DFT results

Within HSE, As substituting for Se in SnSSe (P-3m1) (1 in 8) is found to have a theoretical largest gap near E$_F$ of 0.470 eV, a theoretical energy gap between occupied and unoccupied states of 0.000 eV, a total spin magnetic moment of the cell of 1 μ_B and a largest single-site spin moment (m$_{max}$) of 0.263 μ_B. In experiments on SnSSe (alloy, P-3m1), the band gap is 1.59 eV (nanostructure, diffuse reflectance).
Within HSE03, La substituting for Ce in ceria (CeO2) (Fm-3m) (1 in 8) is found to have a theoretical largest gap near E$_F$ of 3.005 eV and a theoretical energy gap between occupied and unoccupied states of 0.000 eV. Experiment gives undoped CeO2 (Fm-3m) a band gap of 3.2 eV (bulk).
Ca$_3$PI$_3$ (Pm$\bar{3}$m, #221) was studied in r²SCAN, where its theoretical largest gap near E$_F$ equals 1.671 eV and its theoretical energy gap between occupied and unoccupied states equals 1.671 eV.
$\mathrm{V_{Al}}^{0}$ in AlIn$_3$P$_4$ (Pmm2, #25) (32-atom cell) was studied in GGA-PBE (remark: doubtful: the moment doesn't fit the electron count, so bands are partly filled on this k-mesh), where its theoretical largest gap near E$_F$ equals 0.746 eV and its theoretical energy gap between occupied and unoccupied states equals 0.000 eV. When AlIn3P4 (alloy, P63mc) is measured, the band gap is 2.05 eV (nanostructure, 300 K, cathodoluminescence).
$\mathrm{In_{Ga}}^{0}$ in GaIn$_3$Se$_3$S (P3m1, #156) (32-atom cell) was studied in DFT-LDA, where its theoretical largest gap near E$_F$ equals 0.368 eV and its theoretical energy gap between occupied and unoccupied states equals 0.368 eV.
Within HSE06@PBE, β-InSe (P6$_3$/mmc, #194) is found to have a theoretical largest gap near E$_F$ of 1.070 eV and a theoretical energy gap between occupied and unoccupied states of 1.070 eV. As measured, it has a band gap of 1.34 eV (12 K, photoluminescence).
Mo$_3$WSe$_8$ (P$\bar{6}$m2, #187) was studied in PBE0, where its theoretical largest gap near E$_F$ equals 2.080 eV and its theoretical energy gap between occupied and unoccupied states equals 2.080 eV.
CdIn2Se4 (Aem2) was studied in r²SCAN, where its theoretical largest gap near E$_F$ equals 1.148 eV and its theoretical energy gap between occupied and unoccupied states equals 1.148 eV. When CdIn2Se4 (α, P-42m) is measured, the band gap is 1.51 eV (indirect, absorption edge).
Within GGA-PBE, $\mathrm{V_{Ge}}^{0}$ in GeC$_3$ (P$\bar{4}$m2, #115) (32-atom cell) is found to have a theoretical largest gap near E$_F$ of 1.218 eV and a theoretical energy gap between occupied and unoccupied states of 1.218 eV.
$\mathrm{Al_{Zn}}$ in SnZnCu$_2$S$_4$ (I$\bar{4}$2m, #121) (1 in 4) was studied in PBE+D3(BJ), where its theoretical largest gap near E$_F$ equals 0.272 eV and its theoretical energy gap between occupied and unoccupied states equals 0.000 eV.
Within HSE, $\mathrm{Mg_{Cu}}$ in cuprite (Cu$_2$O) (25% Mg) is found to have a theoretical largest gap near E$_F$ of 1.149 eV and a theoretical energy gap between occupied and unoccupied states of 0.000 eV. In the lab, undoped Cu2O (Pn-3m) shows a band gap of 2.1 eV (298 K).
Within HSE06@PBE, AlIn$_5$P$_5$As (P3m1, #156) is found to have a theoretical largest gap near E$_F$ of 1.215 eV and a theoretical energy gap between occupied and unoccupied states of 1.215 eV.
$\mathrm{O_{N}}$ (next to 1 Hf and 3 Si) in HfGeSi$_4$N$_8$ (F$\bar{4}$3m, #216) (12.5% O) was studied in r²SCAN, where its theoretical largest gap near E$_F$ equals 2.336 eV and its theoretical energy gap between occupied and unoccupied states equals 0.000 eV.
NaOH (Pbcm, #57) was studied in PBE0@PBE, where its theoretical largest gap near E$_F$ equals 6.058 eV and its theoretical energy gap between occupied and unoccupied states equals 6.058 eV.
MoSSe (R3m) (under -3% of biaxial strain in the (0001) plane (on the ordered crystal's own axes)) was studied in GFN1-xTB (tight binding), where its theoretical largest gap near E$_F$ equals 1.031 eV and its theoretical energy gap between occupied and unoccupied states equals 1.031 eV. In the lab, MoSSe (P3m1) shows a band gap of 1.96 eV (film, 1 layer, 13 K, scanning tunnelling spectroscopy).
YAgCs$_2$Cl$_6$ (Fm$\bar{3}$m, #225) was studied in HSE, where its theoretical largest gap near E$_F$ equals 5.556 eV and its theoretical energy gap between occupied and unoccupied states equals 5.556 eV.